zincblende boron monoarsenide, Si_As-Si_As associate / r²SCAN / association energy (Si_As⁻¹ + Si_As⁻¹ → (Si_As-Si_As)⁻², positive means attraction): -0.44 eV
Y5Tl3 [P63/mcm], (0001) surface, ending in half a plane of Y over Y3Tl3 / r²SCAN / surface energy σ: 1.02 J/m^2
Ga₃Co [P4₂/mnm], one cobalt and one gallium atom with their lattice sites swapped, charge: 0 / r²SCAN / formation energy of a close antisite pair: 2.31 eV
ScMg5In2 [Amm2], (100) surface, ending in Mg3In over ScMg2In / r²SCAN / vacuum work function: 3.69 eV
SrTi₀.₅Ru₀.₅O₃ [Pm3̄m], random substitutional alloy / r²SCAN / average Ti–O nearest-neighbor distance: 1.95 Å / average Ru–O nearest-neighbor distance: 1.98 Å
Cr₂GaRbO₈ [C2/m], point defect Mg_Ga / r2SCAN with HSE06 band edges (remark: further charges may be stable) / photoluminescence linewidth at 300 K for recombination of a conduction-band electron with the defect in charge state 0: 0.53 eV
GeTa₂O₆ [Cc], point defect F_O, 4a site at (0.42, 0.42, 0.08) / r2SCAN with HSE06 band edges (remark: further charges may be stable) / no. of unpaired electrons for defect charge +1: 0.00 / no. of unpaired electrons for defect charge 0: 1
Rh₂EuP₂(103) [I4/mmm], top layer Rh, then P / r²SCAN / outward displacement of the outermost Rh atoms relative to the slab centre: -0.35 Å
AgMgVO4 [Pnma], (110) surface, ending in O over O, from the bulk band edges / HSE06 / conduction band minimum below the vacuum level: 4.03 eV
α-Al2O3 [R-3c], C on Al's site next to C on Al's site / HSE06 (remark: C_Al–C_Al(-6) may not be converged) / M_tot (q = -6): 0 Bohr magnetons
germanium diphosphide [Pbam], point defect O_P, 4h site at (0.05, 0.9, 0.5) / DD-RSH-CAM (remark: further charges may be stable) / transition level ε(+1/-1) measured from the VBM: 0.97 eV / transition level ε(+1/-1) measured down from the CBM: 0.67 eV
L21 AlMnCu₂(111), top layer half a plane of Mn, then Cu / r²SCAN / outward displacement of the outermost Mn atoms relative to the slab centre: -0.12 Å
SnScCo₂O₆(112̄0) [R3], top layer O, then 2 O, from the bulk band edges / r2SCAN+U / conduction band minimum below the vacuum level: 4.19 eV
Ti [P6/mmm], (0001) surface, ending in 2 Ti over Ti / r²SCAN / vacuum work function: 3.61 eV [measured: Ti (P63/mmc): work function = 4.6 eV ((0001) face)]
BaSb₂(102̄) [P2₁/m], top layer Sb, then BaSb / r2SCAN+rVV10 / mean of the two principal surface stresses (tension positive): 0.7 N/m
Ge3Si [P-4m2], (101) surface, ending in GeSi over 2 Ge, from the bulk band edges / HSE06 / conduction band minimum below the vacuum level: 4.15 eV
h-boron nitride, C_B-Al_B associate / HSE06 / association energy (Al_B⁰ + C_B⁺¹ → (Al_B-C_B)⁺¹, positive means attraction): 0.43 eV / association energy (Al_B⁰ + C_B⁰ → (Al_B-C_B)⁰, positive means attraction): 0.17 eV / association energy (Al_B⁻¹ + C_B⁰ → (Al_B-C_B)⁻¹, positive means attraction): 0.60 eV
monoclinic gallium sesquioxide, Ti_Ga-N_O associate / r²SCAN / minimum energy found with respect to the nearest pair for charge 0 and defect–defect distance 3.41 Å: 0.59 eV / minimum energy found with respect to the nearest pair for charge 0 and defect–defect distance 3.48 Å: 0.72 eV / minimum energy found with respect to the nearest pair for charge 0 and defect–defect distance 3.61 Å: 0.59 eV / minimum energy found with respect to the nearest pair for charge 0 and defect–defect distance 4.5 Å: 0.71 eV
Cu₃Ag₃P₂S₈ [P1], point defect Cu_Ag, 1a site at x = 0.01, y = 0.47, z = 0.74, growth conditions giving the lowest defect formation energy / r2SCAN with HSE06 band edges / formation energy (charge 0, Fermi level at VBM): -0.02 eV / formation energy (charge -1, Fermi level at VBM): 2.37 eV / formation energy (charge -2, Fermi level at VBM): 4.78 eV
ordered In₀.₂Al₀.₈Sb [Imm2], point defect Sb_In / r2SCAN+rVV10 with HSE06 band edges / transition level ε(+2/+1) measured from the VBM: 0.27 eV / transition level ε(+2/+1) measured down from the CBM: 1.33 eV / transition level ε(+1/0) measured from the VBM: 0.68 eV / transition level ε(+1/0) measured down from the CBM: 0.92 eV / transition level ε(0/-1) measured from the VBM: 1.45 eV / transition level ε(0/-1) measured down from the CBM: 0.16 eV
GaHgSeBr [P3m1] / r2SCAN+rVV10 / exfoliation energy (E_exf): 20.9 meV/Å^2 / per-atom exfoliation energy: 65 meV atom⁻¹ / vacuum level difference between the two sides of the monolayer: 1.25 eV / out-of-plane distance between a layer's outermost nuclei: 6.34 Å
stranskiite (CuZn₂As₂O₈), (011) surface plane, top layer Zn, then O, from the bulk band edges / HSE06 / conduction band minimum below the vacuum level: 4.03 eV
PtNi₄(101) [I4/m], top layer Ni, then Ni and Pt / r²SCAN / vacuum work function: 4.50 eV
B2 RhSc(110) [Pm3̄m], top layer RhSc, then RhSc / r²SCAN / vacuum work function: 3.98 eV